{"compound": "HgCdBeTe₃", "space_group": "Cm", "method": "DFT-r2SCAN", "cell volume per atom [Å³/atom]": 31}
{"compound": "InCuPdZr", "space_group": "F-43m", "method": "LAK", "cell volume per atom [Å³/atom]": 18}
{"compound": "ordered LiSn₁.₅Si₀.₅Te₃", "space_group": "C2/m", "method": "PET-OMAD-S (machine-learned potential)", "cell volume per atom [Å³/atom]": 26}
{"compound": "AsIn₂AlO₆", "space_group": "R3", "method": "DFT-r2SCAN", "cell volume per atom [Å³/atom]": 12}
{"compound": "AgCo₂Mg₆", "space_group": "P-3m1", "method": "MACE-MPA-0 (machine-learned potential)", "cell volume per atom [Å³/atom]": 17}
{"compound": "NiCo₂Rh", "space_group": "Pmm2", "system": "biaxially strained by +1.5% in the (001) plane", "method": "MACE-MPA-0 (machine-learned potential)", "cell volume per atom [Å³/atom]": 12}
{"compound": "K2SnHfSe4", "space_group": "Cmmm", "system": "P2/m order with 62% unlike pairs", "method": "PET-OMat-S (machine-learned potential)", "cell volume per atom [Å³/atom]": 29}
{"compound": "Ni₂CoRuSi₈", "space_group": "R-3m", "system": "at a pressure of 6 GPa", "method": "GFN1-xTB (tight binding)", "cell volume per atom [Å³/atom]": 14}
{"compound": "RhCs₄O₄", "space_group": "C2/m", "method": "DFT-r2SCAN", "cell volume per atom [Å³/atom]": 25}
{"compound": "InHfS₂", "space_group": "R-3m", "method": "optB88-vdW", "cell volume per atom [Å³/atom]": 25}
{"compound": "PtMoO4", "space_group": "P21212", "method": "PET-MAD-S 1.6 (machine-learned potential)", "cell volume per atom [Å³/atom]": 11}
{"compound": "Y₂Co₂CIn₂", "space_group": "C2/m", "method": "PET-OMat-S (machine-learned potential)", "cell volume per atom [Å³/atom]": 19}
{"compound": "FeLu₃O₆", "space_group": "Cmc2₁", "method": "PET-OMat-S (machine-learned potential)", "cell volume per atom [Å³/atom]": 13}
{"compound": "C", "space_group": "C2/m", "system": "under uniaxial strain of +1% in the [100] direction", "method": "vdW-DF2", "cell volume per atom [Å³/atom]": 6, "observed": "unstrained C (Fd-3m): volume = 5.67 Å³/atom (323 K, diffraction)"}
{"compound": "UBa₂Na₂O₂S₄", "space_group": "P-1", "method": "DFT-PBEsol", "cell volume per atom [Å³/atom]": 23, "observed": "volume = 22.92 Å³/atom (100 K, diffraction)"}
{"compound": "Mo₃Ti", "space_group": "Fm-3m", "system": "biaxially strained by +2% in the (111) plane", "method": "MACE-MPA-0 (machine-learned potential)", "cell volume per atom [Å³/atom]": 16}
{"compound": "Pt5Ge", "space_group": "C2/m", "method": "MACE-MPA-0 (machine-learned potential)", "cell volume per atom [Å³/atom]": 16}
{"compound": "Ag4Zn2Sn2SOTe6", "space_group": "Cm", "method": "DFT-PBEsol", "cell volume per atom [Å³/atom]": 27}
{"compound": "LiNbIrAl", "space_group": "F-43m", "method": "DFT-HSE06", "cell volume per atom [Å³/atom]": 14}
{"compound": "Al₂Ag₃Sr", "space_group": "P6/mmm", "system": "under uniaxial strain of +3% in the [0001] direction", "method": "DFT-HSE06", "cell volume per atom [Å³/atom]": 21}
{"compound": "VNiLa₂O₆", "space_group": "R-3", "method": "CHGNet 0.3.0 (machine-learned potential)", "remark": "not the ground state", "cell volume per atom [Å³/atom]": 12}
{"compound": "alpha-SrSiO₃", "system": "biaxially strained by -1% in the (010) plane", "method": "MACE-MPA-0 (machine-learned potential)", "cell volume per atom [Å³/atom]": 15, "observed": "unstrained SrSiO3 (C2/c): volume = 14.87 Å³/atom (293 K, diffraction)"}
{"compound": "Pb₇Nb₁₀", "space_group": "P-31m", "system": "biaxially strained by -0.8% in the (0001) plane", "method": "r²SCAN+SOC", "cell volume per atom [Å³/atom]": 21}
{"compound": "MnCu4ZnAlGa", "space_group": "P4/mmm", "method": "DFT-PBEsol", "cell volume per atom [Å³/atom]": 13}
{"compound": "Bi₂Ca₂Sr₂Se", "space_group": "I4/mmm", "system": "at a pressure of 2 GPa", "method": "DFT-r2SCAN", "cell volume per atom [Å³/atom]": 34}
{"compound": "ordered In₀.₅Ga₀.₅P₀.₅Sb₀.₅", "space_group": "P222₁", "method": "PET-MAD-S 1.6 (machine-learned potential)", "cell volume per atom [Å³/atom]": 27}
{"compound": "ordered TiS₀.₂Se₁.₈", "space_group": "P3m1", "method": "r²SCAN+D3(BJ)", "cell volume per atom [Å³/atom]": 22}
{"compound": "Al₁₀NiCo₃Ti₂", "space_group": "Amm2", "system": "under uniaxial strain of +1.6% in the [010] direction", "method": "DFT-HSE06", "cell volume per atom [Å³/atom]": 14}
{"compound": "SiO₂", "space_group": "P6₃22", "method": "DFT-PBEsol", "cell volume per atom [Å³/atom]": 16, "observed": "SiO2 (P3221): volume = 12.57 Å³/atom (diffraction)"}
{"compound": "InB5PSb5", "space_group": "P3m1", "method": "PET-OMat-S (machine-learned potential)", "cell volume per atom [Å³/atom]": 20}
{"compound": "ordered In₀.₆Al₀.₄Sb₀.₈As₀.₂", "space_group": "Imm2", "method": "PET-OMat-S (machine-learned potential)", "cell volume per atom [Å³/atom]": 32}
{"compound": "C₁₀H₃Br₂Cl₂IN₂", "space_group": "P1", "system": "at a pressure of 1 GPa", "method": "SevenNet-0+D3(BJ) (machine-learned potential)", "cell volume per atom [Å³/atom]": 15, "observed": "C10H3Br2Cl2IN2 (P1) at ambient pressure: volume = 16.71 Å³/atom (110 K, diffraction)"}